First-principles data

| crystal | symmetry | method | remark | result | lab value |
|---|---|---|---|---|---|
| C12H17KO | P21 | HSE06 hybrid DFT | - | calculated least direct gap 3.89 eV; calculated band gap with spin-orbit coupling 3.88 eV | - |
| PdGeF<sub>6</sub> | R-3, No. 148 | GW (G₀W₀@r2SCAN) | - | calculated least direct gap 5.69 eV; quasiparticle weight at valence top 0.77; quasiparticle weight at conduction bottom 0.75 | - |
| K2CeTe3O12 | R-3m | HSE06 hybrid DFT | - | calculated least direct gap 3.48 eV; calculated band gap with spin-orbit coupling 3.45 eV; calculated least direct gap with spin-orbit coupling 3.45 eV | - |
| chalcopyrite AgGaS2 | I-42d | GW (G₀W₀@r2SCAN) | - | calculated least direct gap 2.36 eV; quasiparticle weight at valence top 0.76; quasiparticle weight at conduction bottom 0.80; calculated band gap with spin-orbit coupling 2.35 eV; calculated least direct gap with spin-orbit coupling 2.35 eV | band gap = 2.7 eV (77 K, photoluminescence excitation), band gap = 2.67 eV |
| HfSnO4 | I41md | HSE06 hybrid DFT | - | calculated least direct gap 4.06 eV; calculated band gap with spin-orbit coupling 4.07 eV; calculated least direct gap with spin-orbit coupling 4.07 eV | - |
| Au7P10I | P-62m | HSE06 hybrid DFT | - | calculated least direct gap 1.18 eV; calculated band gap with spin-orbit coupling 0.98 eV; calculated least direct gap with spin-orbit coupling 1.07 eV | - |
| Li2TiSe3 | C2/m | HSE06 hybrid DFT | - | calculated least direct gap 1.33 eV; calculated band gap with spin-orbit coupling 1.02 eV; calculated least direct gap with spin-orbit coupling 1.31 eV | - |
| LiSmS<sub>2</sub> | R-3m, No. 166 | HSE06 hybrid DFT | 4f levels left out | calculated least direct gap 3.65 eV | - |